Computed values

- Sr$_{3}$MgHF$_{7}$ (space group Amm2, No. 38): SevenNet-0 (machine-learned potential) (remark: without LO-TO splitting) highest-frequency Γ mode without LO–TO splitting 1098 cm^-1
- Pt$_{2}$Ni$_{2}$SiGe$_{3}$ (space group Pm, No. 6), under biaxial strain of -1% in the (001) plane: DFT (PBEsol) atomic volume 14.2 A^3/atom
- WTe$_{2}$, two-dimensional structure: PBE0@PBE E$_{vac}$ − E$_{CBM}$ 3.17 eV
- Ag$_{3}$Cu$_{3}$Bi$_{2}$ (space group Pmm2, No. 25), under biaxial strain of +1.5% in the (001) plane: PET-MAD-S 1.6 (machine-learned potential) atomic volume 18.6 A^3/atom
- CaSnZnO3 (space group P4mm), at 1 GPa: rev-vdW-DF2 dilatation ΔV/V -2.898 %
- YFe3 (space group R-3m), -1% biaxial strain in the (0001) plane: PET-OMat-S (machine-learned potential) strain energy per atom 1.499 meV/atom, mean biaxial stress (tension positive) -1.597 GPa
- α-Sn (space group Fd$\bar{3}$m, No. 227): DFT (PBEsol) electronic density of states near the Fermi level (within about 0.2 eV) 0.069 states/eV per atom, arithmetic mean of the Voigt and Reuss shear moduli 22.16 GPa, polycrystalline Young's modulus (Hill) 56.54 GPa, single-crystal elastic constant C11 62.48 GPa, single-crystal elastic constant C12 31.72 GPa, single-crystal elastic constant C44 28.31 GPa [expt.: C11 = 69 GPa (inelastic neutron scattering), C12 = 29 GPa (diamond), C44 = 36 GPa (gray tin (α), single crystal); Sn (tetragonal (white tin), I41/amd): Young's modulus = 53 GPa; Sn (β (tetragonal), I41/amd): shear modulus = 20.6 GPa]
- cubic AlSb, under biaxial strain of -3% in the (001) plane: DFT (PBE) conduction-band effective mass 0.30 mₑ [expt.: unstrained AlSb (F-43m): electron mass = 0.39 m_e (300 K)]